rMS-RPBEl predicts that Fe substituting for Co in TiIrCo4 (space group F-43m) (1 in 16) (remark: doubtful: it includes the strain energy of another functional's geometry) has a substitution energy E_sub of -0.18 eV. PBEsol gives fluorite-type YH2 (remark: doubtful) a mean atomic volume of 11.4 Å^3/atom. In experiments on it, the volume is 11.71 Å³/atom (diffraction). r²SCAN predicts that Al5Cu3Ru2 (space group No. 12) has an electronic DOS in a window of about ±0.4 eV centered on the Fermi energy of 0.296 states/eV per atom. r²SCAN predicts that a neutral Xe interstitial in BaPbO3 (space group Imma) (30-atom cell, from the pure elements) has a ΔE_f of 8.20 eV. r²SCAN predicts that CuAuNiCoN (space group No. 47) has an electronic DOS in a window of about ±0.4 eV centered on the Fermi energy of 0.503 states/eV per atom, a near-E_F spin polarization of -54.81 %, a maximum local spin moment of 1.736 μ_B and an excess enthalpy over a mechanical mixture of P4/mmm Ni2AuCuN and P4/mmm Co2AuCuN of 9.710 meV/atom. MACE-MPA-0 (machine-learned potential) gives Ni8Rh4WNb3 (space group No. 139) a compression modulus of 254 GPa. r2SCAN-L predicts that a neutral chromium vacancy in CrV6Ge (space group No. 200) (32-atom cell, from the pure elements) (remark: doubtful: it includes the strain energy of another functional's geometry) has a ΔE_f of 2.69 eV. mBEEF gives the (100) surface of HfTi2C (space group Cmmm) (4.6 Å film) an electronic DOS in a window of about ±0.2 eV centered on the Fermi energy of 1.173 states/eV per atom. HSE06 predicts that a neutral chlorine vacancy (site 2 of 2) in Tl2ScCsCl6 (space group No. 146) (30-atom cell) has a net μ_spin per cell of 1 μ_B. PBEsol predicts that a vanadium-for-titanium substitution in CoTiAs (space group No. 62) (1 in 8) has a substitution energy E_sub of 1.21 eV. PBEsol predicts that Sn substituting for Al (site 1 of 5) in InAl5P4Sb2 (space group P3m1) (1 in 15) has an electronic DOS in a window of about ±0.4 eV centered on the Fermi energy of 0.136 states/eV per atom. r2SCAN+rVV10 gives the (100) surface of ZrTi2GeO8 (space group Cmm2) (9.7 Å film) a calculated direct band gap of 1.703 eV.